Calculations on full-Heusler GaCo2Zr (under biaxial strain of -2% in the (001) plane) with DFT-r2SCAN yield a density of states within about 0.2 eV of the Fermi energy of 0.364 states/eV per atom, an average Fermi velocity of 3.659 10⁵ m/s, a spin polarization P close to the Fermi level of 83.22 %, a largest on-site spin moment of 0.780 μ_B, a strain energy E_s of 9.010 meV per atom and a mean in-plane stress (negative in compression) of -5.303 GPa.
With MACE-MPA-0 (machine-learned potential), we obtain for Co6Hf2B (Fm-3m, No. 225) (under biaxial strain of +0.75% in the (001) plane) a volume of 12.1 Å³/atom.
Calculations on HgGaN3O6 (R3) with DFT (LDA) yield a theoretical minimum direct band gap of 1.942 eV.
Calculations on CdNb8 (I4/mmm, No. 139) with HISS yield a theoretical VBM–CBM gap of 0.00 eV.
With DFT-HSE06, we obtain for ordered Mg0.5Hg0.5GeP2 (I-4, No. 82) (uniaxial ε_[001] = +2.4%, ε_⊥ = 0) a mean nearest-neighbor separation of 2.401 angstrom, a shortest center-to-vertex distance in the P coordination polyhedron of 2.348 angstrom and a longest P bond length in the first coordination shell of 2.577 angstrom.
Calculations on VTaSi3C5 (Cm, No. 8) with DFT-r2SCAN yield a volume of 11.3 Å³/atom.
As measured, MnSrSb2 (orthorhombic Pnma) has an ordered moment of 4 μB (single crystal, for Mn, 80 K, single-crystal neutron diffraction). Calculations on MnSrSb2 (P4/nmm, No. 129) with TPSS yield a largest on-site spin moment of 3.819 μ_B.
Experiment gives TaLi3O4 (alloy, Fm-3m) a smallest direct gap of 4.95 eV (diffuse reflectance). Calculations on TaLi3O4 (I-43m, No. 217) with evGW0@r²SCAN yield a theoretical minimum direct band gap of 7.320 eV.
Calculations on Te3As4 (R-3m, No. 166) (uniaxial [0001] strain of -1.5%) with r²SCAN+D3(BJ) yield a strain energy E_s of 0.625 meV per atom and a uniaxial normal stress (compression negative) of -0.492 GPa.
With DFT-PBEsol, we obtain for AuRbH2S2 (Pm, No. 6) a theoretical minimum direct band gap of 1.137 eV.
With DFT-HSE06, we obtain for Cu3CoMg4 (P4/mmm, No. 123) a theoretical VBM–CBM gap of 0.00 eV.
Calculations on VNbN2 (Fdd2, No. 43) with WC yield a density of states within about 0.4 eV of the Fermi energy of 0.223 states/eV per atom.
Calculations on Rh3Sr4P (Pmm2, No. 25) with DFT-PBEsol yield an E_f of -0.44 eV atom⁻¹.
Calculations on GeS2 (P42/nmc) (at 4 GPa) with DFT-r2SCAN yield an effective mass of electrons of 0.24 m_0.
Calculations on CuTaSi (P63/mmc, No. 194) with SevenNet-0 (machine-learned potential) yield a volume of 14.0 Å³/atom.
Calculations on a 2D form of MgSnSSe (+1.5% equibiaxial in-plane strain) with DFT-PBEsol yield an effective mass of electrons of 0.22 m_0.
With LAK, we obtain for In2GaScN4 (Amm2) a theoretical VBM–CBM gap of 1.45 eV.
With DFT-r2SCAN, we obtain for ordered Mg0.5Cd0.25Zn0.25S (P3m1, No. 156) (+2.4% (0001) biaxial strain, out-of-plane dimension fixed) an effective mass of electrons of 0.24 m_0.
With DFT-r2SCAN, we obtain for AlFe5Ti6 (Immm, No. 71) (external pressure of 8 GPa) a longest Fe bond length in the first coordination shell of 2.953 angstrom and a relative volume change of -3.861 %.
With DFT-r2SCAN, we obtain for CaSr2NAs (P4/mmm, No. 123) an E_f of -1.14 eV atom⁻¹.
Calculations on Rb2NiCl5 (I4mm) with HISS yield a net magnetization of 0.12 μB per atom.
Calculations on LaCsSTe (R3m, No. 160) (-3.6% (0001) biaxial strain, out-of-plane dimension fixed) with CHGNet 0.3.0 (machine-learned potential) yield a strain energy E_s of 15.96 meV per atom and a mean in-plane stress (negative in compression) of -2.206 GPa.
In experiments on unstrained CdAu3 (P4/mmm), the volume is 17.46 Å³/atom (diffraction). Calculations on CdAu3 (I4/mmm, No. 139) (uniaxial [110] strain of +2%) with DFT (LDA) yield a volume of 17.2 Å³/atom.
With rVV10, we obtain for ordered HfS1.5Se0.5 (R3m, No. 160) (lattice fixed to that of Mo2S3Se) a density of states within about 0.4 eV of the Fermi energy of 0.497 states/eV per atom.
Calculations on ordered Cd0.8Zn0.2S0.2Te0.2Se0.6 (C2, No. 5) (uniaxial ε_[010] = +2.4%, ε_⊥ = 0) with DFT-r2SCAN yield a mean nearest-neighbor separation of 2.611 angstrom, a shortest center-to-vertex distance in the Cd coordination polyhedron of 2.579 angstrom and a longest Cd bond length in the first coordination shell of 2.817 angstrom.
With vdW-DF3-opt2, we obtain for C10Br8 (P21/c, No. 14) a hole eff. mass (directional harmonic avg.) of 1.596 m_0.
Calculations on Pb2FeMn3F12 (C2, No. 5) with r²SCAN+rVV10 yield an E_f of -2.68 eV atom⁻¹.
With PET-MAD-S 1.6 (machine-learned potential), we obtain for CaRb2Br2I2 (I4/mmm, No. 139) a B_0 of 14 GPa.
Calculations on AlAuS2 (P42/m, No. 84) with DFT-r2SCAN yield an elastic Debye temperature θ_D of 145.4 K.
Calculations on NbTi5 (Amm2, No. 38) (uniaxial [001] strain of -3%) with DFT-PBEsol yield a volume of 16.6 Å³/atom.
Calculations on IrRu2O6 (P-3m1, No. 164) with MACE-MPA-0 (machine-learned potential) yield a B_0 of 315 GPa.
Calculations on Ga2Ni5Mn (I4/mmm, No. 139) with MS-PBEl (remark: not the ground state) yield a net magnetization of 0.68 μB per atom.